Relaxed structures from a DFT study of S on O's site in Ga2O3 (C2/m); threefold (two octahedral Ga neighbors) O site, S relaxed off the site

They can include metastable forms, forms that only their symmetry keeps from distorting, and reference structures, such as a clean host or a free molecule. Many lattices were held, and may come from another functional.

A supercell with the defect (36 Ga, 53 O and 1 S atoms, charge +2), relaxed in r2SCAN:
90
Lattice="0 9.1397 0 7.5287 4.5699 -5.651 -10.8849 0 -5.6579" pbc="T T T"
Ga -2.818 4.514 -10.098
O -3.715 12.085 -10.017
O -3.686 6.089 -9.94
O -3.642 9.096 -9.903
Ga -2.628 7.578 -9.623
Ga -2.649 10.619 -9.623
O -5.928 4.547 -9.132
O 0.275 6.168 -9.12
O -5.927 7.602 -9.067
O 0.218 9.193 -9.14
O -5.941 10.633 -9.113
O -0.241 12.679 -8.695
S -1.64 4.332 -8.192
O -2.176 7.57 -7.831
O -2.18 10.581 -7.84
Ga -5.42 4.533 -7.385
Ga -5.425 10.633 -7.362
Ga 0.69 6.158 -7.315
Ga -5.417 7.585 -7.307
Ga 0.65 9.183 -7.344
O -4.413 3.024 -7.092
O -4.392 6.041 -7.056
O 1.677 7.679 -7.05
O 1.678 10.705 -7.116
Ga 0.751 12.248 -7.065
O 1.703 4.644 -6.988
O -4.453 9.113 -6.979
Ga -8.653 1.527 -6.794
Ga -8.657 7.621 -6.773
Ga -8.71 4.552 -6.725
Ga 3.616 4.601 -6.684
Ga 3.59 7.645 -6.708
Ga -2.532 9.107 -6.682
Ga 3.61 10.663 -6.717
Ga -2.577 2.89 -6.583
Ga -2.54 6.208 -6.515
O -6.765 1.549 -6.055
O -6.769 4.539 -6.081
O 5.499 4.574 -6.006
O -0.637 6.12 -5.969
O 5.477 7.62 -5.987
O -0.65 9.14 -5.997
O 5.472 10.648 -6.018
O -0.656 3.021 -5.881
O -6.75 7.607 -5.917
O -8.8 9.149 -5.447
O -8.838 3.049 -5.31
O -2.718 4.586 -5.346
O -8.813 6.135 -5.27
O 3.425 6.104 -5.292
O 3.433 9.146 -5.332
O 3.403 12.183 -5.314
O -2.723 7.648 -5.24
O -2.736 10.627 -5.246
Ga -6.913 5.97 -4.795
Ga -6.942 9.264 -4.695
Ga -6.952 3.073 -4.636
Ga 5.28 6.103 -4.601
Ga -0.77 7.626 -4.576
Ga 5.329 9.118 -4.605
Ga 5.265 12.145 -4.627
Ga -0.821 4.569 -4.525
Ga -0.815 10.656 -4.538
O -5.034 3.073 -4.337
O 1.09 4.564 -4.256
O -5.079 6.131 -4.273
O 1.115 7.611 -4.257
O 1.103 10.654 -4.285
O -5.108 9.134 -4.204
Ga -4.096 1.535 -3.951
Ga 2.09 3.042 -3.987
Ga -4.06 4.592 -3.997
Ga 2.099 6.082 -3.981
Ga 2.117 9.135 -4.021
Ga -4.065 7.643 -3.939
O -1.201 3.046 -3.392
O -1.186 6.107 -3.426
O -1.192 9.132 -3.446
O 2.627 9.131 -2.26
O -3.583 1.547 -2.199
O 2.574 3.057 -2.224
O -3.577 4.589 -2.237
O 2.583 6.08 -2.197
O -3.572 7.641 -2.189
Ga -0.724 9.146 -1.691
Ga -0.705 3.049 -1.623
Ga -0.705 6.112 -1.646
O 0.301 1.514 -1.369
O 0.288 4.584 -1.359
O 0.305 7.641 -1.376

A supercell with the defect (64 Ga, 95 O and 1 S atoms, charge +2), relaxed in r2SCAN:
160
Lattice="0 -12.1863 0 10.8849 0 5.6579 -2.7817 -6.0931 11.3065" pbc="T T T"
Ga 0.528 -12.231 1.218
O -0.331 -10.653 1.362
O -0.287 -7.649 1.391
O -0.299 -4.592 1.371
Ga 0.726 -9.163 1.688
Ga 0.693 -6.116 1.658
Ga 0.696 -3.083 1.69
O 3.633 -10.589 2.186
O 3.551 -7.597 2.225
O 3.565 -4.537 2.175
O 3.114 -1.033 2.606
S 1.718 -12.423 3.117
O 1.2 -6.118 3.428
O 1.181 -9.159 3.479
O 1.17 -3.13 3.467
Ga 4.052 -10.603 3.986
Ga 4.045 -7.583 4
Ga 4.011 -4.547 3.967
O -1.014 -10.712 4.219
O 5.032 -3.019 4.201
Ga 4.115 -1.472 4.231
O 5.063 -12.12 4.311
O 5.049 -9.099 4.287
O 5.03 -6.054 4.261
Ga 6.978 -12.159 4.604
Ga 6.96 -9.113 4.601
Ga 0.829 -7.597 4.604
Ga 6.946 -6.08 4.605
Ga 0.816 -4.633 4.61
Ga 6.961 -3.049 4.592
Ga 0.768 -13.871 4.716
Ga 0.81 -10.524 4.798
O 8.856 -12.184 5.295
O 2.721 -10.635 5.327
O 8.839 -9.134 5.3
O 2.713 -7.618 5.32
O 8.844 -6.09 5.299
O 2.71 -4.57 5.307
O 8.823 -3.057 5.285
O 2.709 -13.741 5.412
O 0.647 -12.182 5.948
O 6.785 -10.659 6.011
O 6.79 -7.611 6.007
O 0.662 -6.101 6.001
O 6.777 -4.567 5.994
O 6.757 -1.524 6
O 0.652 -9.092 6.076
O 0.638 -3.087 6.051
Ga 2.544 -12.198 6.748
Ga 8.638 -10.653 6.705
Ga 2.581 -9.113 6.744
Ga 8.684 -7.626 6.701
Ga 2.56 -6.099 6.711
Ga 8.671 -4.59 6.694
Ga 8.612 -1.559 6.698
Ga 2.549 -3.068 6.761
O 10.519 -1.615 6.95
O -1.679 -13.704 6.983
O 4.453 -12.199 7.043
O -1.664 -10.651 7.001
O -1.696 -7.607 7.041
O 4.462 -6.1 7.045
O -1.702 -4.581 7.038
O 4.467 -3.049 7.025
O 4.47 -9.142 7.06
Ga -0.733 -15.238 7.328
Ga -0.697 -12.185 7.302
Ga 5.457 -10.673 7.326
Ga 5.473 -7.617 7.33
Ga -0.686 -6.091 7.292
Ga 5.462 -4.576 7.323
Ga 5.459 -13.716 7.357
Ga -0.715 -9.12 7.361
O 2.148 -13.712 7.896
O 8.324 -12.201 7.855
O 2.167 -10.664 7.857
O 8.317 -9.148 7.877
O 2.195 -7.61 7.903
O 8.318 -6.11 7.86
O 2.193 -4.587 7.874
O 8.29 -3.077 7.861
O -0.225 -15.214 9.087
O 5.95 -13.71 9.116
O -0.232 -12.196 9.076
O 5.912 -10.669 9.106
O -0.206 -9.138 9.127
O 5.912 -7.622 9.112
O -0.164 -6.099 9.051
O 5.912 -4.573 9.105
Ga 8.789 -12.209 9.633
Ga 2.687 -10.682 9.612
Ga 8.821 -9.17 9.642
Ga 8.786 -6.12 9.637
Ga 2.696 -4.565 9.634
Ga 8.778 -3.08 9.632
Ga 2.651 -13.71 9.662
Ga 2.669 -7.613 9.677
O 3.666 -15.221 9.921
O 9.806 -13.734 9.885
O 3.664 -12.198 9.928
O 9.802 -7.637 9.943
O 9.785 -4.597 9.938
O 3.634 -9.149 9.972
O 3.649 -6.095 9.986
Ga -0.559 -16.741 10.183
Ga -0.603 -10.694 10.23
Ga -0.569 -7.602 10.217
Ga 5.571 -15.233 10.267
Ga -0.595 -13.708 10.259
Ga 5.575 -12.187 10.271
Ga 5.571 -9.147 10.26
Ga 5.572 -6.095 10.261
O 1.331 -16.725 10.914
O 1.311 -10.702 10.892
O 7.475 -9.158 10.946
O 7.451 -6.104 10.949
O 7.457 -15.239 10.955
O 1.302 -13.7 10.957
O 7.471 -12.173 10.951
O 1.335 -7.61 11.067
O -0.708 -6.074 11.523
O -0.743 -15.241 11.66
O 5.406 -13.696 11.667
O -0.748 -12.174 11.651
O 5.387 -10.649 11.673
O -0.716 -9.089 11.706
O 5.388 -7.632 11.665
O 5.381 -4.57 11.666
Ga 1.184 -9.275 12.175
Ga 1.156 -15.175 12.341
Ga 7.284 -7.62 12.339
Ga 1.176 -5.961 12.273
Ga 7.273 -4.566 12.346
Ga 7.283 -13.705 12.361
Ga 1.135 -12.205 12.364
Ga 7.287 -10.655 12.359
O 3.069 -15.207 12.668
O 3.046 -12.169 12.67
O 3.002 -9.105 12.729
O 3.02 -6.097 12.749
Ga 4.047 -16.739 12.979
Ga 4.064 -13.685 12.972
Ga 4.041 -10.645 12.971
Ga 4.069 -7.605 12.978
O 6.945 -15.23 13.518
O 6.949 -12.176 13.512
O 6.947 -9.131 13.517
O 6.89 -6.094 13.485
O 4.529 -13.685 14.748
O 4.519 -10.651 14.74
O 4.532 -16.734 14.75
O 4.524 -7.601 14.756
Ga 7.364 -6.084 15.238
Ga 7.397 -15.232 15.301
Ga 7.391 -12.178 15.294
Ga 7.39 -9.12 15.301
O 8.393 -16.771 15.585
O 8.39 -13.704 15.583
O 8.392 -10.645 15.583
O 8.396 -7.587 15.583

A supercell with the defect (36 Ga, 53 O and 1 S atoms, charge +2), relaxed in HSE06:
90
Lattice="0 9.1259 0 7.529 4.563 -5.6313 -10.8985 0 -5.6559" pbc="T T T"
Ga -2.823 4.508 -10.078
O -3.72 12.074 -10.007
O -3.692 6.075 -9.932
O -3.65 9.084 -9.891
Ga -2.649 7.566 -9.61
Ga -2.666 10.606 -9.61
O -5.918 4.538 -9.116
O 0.275 6.158 -9.1
O -5.918 7.588 -9.05
O 0.229 9.184 -9.12
O -5.93 10.616 -9.097
O -0.255 12.675 -8.659
S -1.644 4.317 -8.175
O -2.208 7.555 -7.821
O -2.21 10.566 -7.83
Ga -5.422 4.525 -7.373
Ga 0.688 6.151 -7.298
Ga -5.417 7.573 -7.295
Ga 0.652 9.175 -7.328
Ga -5.427 10.616 -7.349
O -4.424 3.019 -7.077
O 1.664 10.698 -7.092
O 1.694 4.64 -6.965
O -4.403 6.03 -7.042
O 1.666 7.67 -7.033
O -4.465 9.099 -6.966
Ga 0.745 12.236 -7.039
Ga -8.669 1.522 -6.796
Ga -8.675 7.609 -6.774
Ga -8.728 4.544 -6.724
Ga 3.61 4.597 -6.671
Ga 3.583 7.638 -6.695
Ga -2.539 9.092 -6.68
Ga 3.605 10.651 -6.703
Ga -2.59 2.883 -6.567
Ga -2.551 6.203 -6.497
O -6.778 1.544 -6.06
O -6.78 4.533 -6.087
O 5.494 4.569 -6.003
O -0.647 6.115 -5.967
O 5.473 7.611 -5.977
O -0.66 9.128 -5.999
O 5.469 10.635 -6.011
O -0.664 3.019 -5.87
O -6.76 7.593 -5.919
O -8.81 9.133 -5.443
O -8.848 3.047 -5.299
O -2.727 4.583 -5.33
O -8.822 6.125 -5.262
O 3.426 6.094 -5.268
O 3.432 9.132 -5.312
O 3.405 12.165 -5.29
O -2.733 7.637 -5.225
O -2.744 10.616 -5.23
Ga -6.922 5.957 -4.806
Ga -6.95 9.257 -4.7
Ga -6.967 3.07 -4.627
Ga 5.282 6.092 -4.585
Ga -0.77 7.614 -4.568
Ga 5.331 9.103 -4.588
Ga 5.27 12.127 -4.613
Ga -0.825 4.56 -4.51
Ga -0.818 10.642 -4.527
O -5.045 3.07 -4.336
O 1.089 4.556 -4.25
O -5.09 6.125 -4.275
O 1.115 7.598 -4.256
O 1.102 10.639 -4.28
O -5.119 9.124 -4.207
Ga -4.113 1.536 -3.952
Ga 2.083 3.037 -3.981
Ga -4.08 4.588 -3.998
Ga 2.089 6.072 -3.977
Ga 2.106 9.121 -4.02
Ga -4.084 7.634 -3.941
O -1.188 3.041 -3.38
O -1.169 6.098 -3.418
O -1.174 9.119 -3.441
O 2.606 9.116 -2.262
O -3.611 1.549 -2.203
O 2.554 3.05 -2.221
O -3.606 4.587 -2.243
O 2.562 6.071 -2.196
O -3.601 7.633 -2.195
Ga -0.72 9.132 -1.688
Ga -0.7 3.043 -1.615
Ga -0.7 6.102 -1.642
O 0.298 1.51 -1.366
O 0.284 4.576 -1.354
O 0.3 7.629 -1.375

A supercell with the defect (36 Ga, 53 O and 1 S atoms, charge +2), relaxed in PBEsol:
90
Lattice="0 9.148 0 7.5225 4.574 -5.6366 -10.8866 0 -5.6577" pbc="T T T"
Ga -2.826 4.52 -10.08
O -3.721 12.1 -10.001
O -3.694 6.094 -9.923
O -3.648 9.107 -9.889
Ga -2.64 7.586 -9.613
Ga -2.657 10.631 -9.612
O -5.944 4.552 -9.123
O 0.255 6.171 -9.106
O -5.941 7.611 -9.058
O 0.202 9.204 -9.128
O -5.956 10.643 -9.104
O -0.248 12.688 -8.687
S -1.638 4.346 -8.174
O -2.173 7.576 -7.825
O -2.176 10.594 -7.833
Ga -5.422 4.537 -7.38
Ga -5.427 10.642 -7.357
Ga 0.685 6.164 -7.305
Ga -5.417 7.594 -7.304
Ga 0.647 9.195 -7.335
O -4.421 3.026 -7.089
O -4.398 6.047 -7.052
O 1.672 10.719 -7.114
Ga 0.75 12.262 -7.055
O 1.699 4.651 -6.979
O 1.668 7.687 -7.044
O -4.458 9.123 -6.973
Ga -8.656 1.528 -6.797
Ga -8.661 7.627 -6.776
Ga -8.715 4.557 -6.728
Ga 3.612 4.605 -6.678
Ga 3.583 7.653 -6.701
Ga -2.534 9.116 -6.683
Ga 3.605 10.674 -6.71
Ga -2.583 2.896 -6.581
Ga -2.546 6.214 -6.51
O -6.769 1.549 -6.051
O -6.772 4.543 -6.079
O 5.494 4.578 -5.993
O -0.641 6.125 -5.96
O 5.471 7.628 -5.974
O -0.654 9.15 -5.99
O 5.467 10.658 -6.005
O -0.658 3.028 -5.873
O -6.752 7.615 -5.914
O -8.804 9.156 -5.448
O -8.843 3.052 -5.312
O -2.726 4.59 -5.344
O -8.817 6.143 -5.274
O 3.419 6.111 -5.285
O 3.426 9.155 -5.325
O 3.396 12.196 -5.307
O -2.727 7.657 -5.237
O -2.74 10.639 -5.243
Ga -6.916 5.977 -4.797
Ga -6.943 9.27 -4.692
Ga -6.959 3.076 -4.631
Ga 5.273 6.109 -4.587
Ga -0.773 7.634 -4.567
Ga 5.323 9.128 -4.592
Ga 5.26 12.158 -4.614
Ga -0.826 4.574 -4.517
Ga -0.82 10.667 -4.53
O -5.039 3.075 -4.336
O -5.082 6.137 -4.273
O 1.113 7.618 -4.251
O 1.1 10.664 -4.281
O 1.086 4.569 -4.249
O -5.109 9.145 -4.202
Ga 2.082 3.045 -3.981
Ga -4.07 4.597 -3.996
Ga 2.092 6.088 -3.975
Ga 2.11 9.144 -4.016
Ga -4.101 1.538 -3.95
Ga -4.071 7.65 -3.939
O -1.212 3.05 -3.389
O -1.197 6.114 -3.423
O -1.202 9.142 -3.442
O 2.63 9.139 -2.258
O -3.575 1.55 -2.202
O 2.578 3.059 -2.222
O -3.572 4.594 -2.241
O 2.588 6.085 -2.195
O -3.564 7.648 -2.193
Ga -0.721 9.155 -1.689
Ga -0.704 3.052 -1.623
Ga -0.704 6.117 -1.647
O 0.299 1.517 -1.368
O 0.284 4.588 -1.359
O 0.302 7.647 -1.377
